Computed values

Within DFT-LDA, rhombohedral Sb2Te3 (R-3m, No. 166) (+1.6% uniaxial strain along [1-100], other dimensions held) (remark: without LO-TO splitting) is found to have a highest-frequency Γ mode without LO–TO splitting of 164 cm^-1. When unstrained Sb2Te3 (rhombohedral, R-3m) is measured, the highest zone-centre phonon is 165 cm⁻¹ (Raman spectroscopy).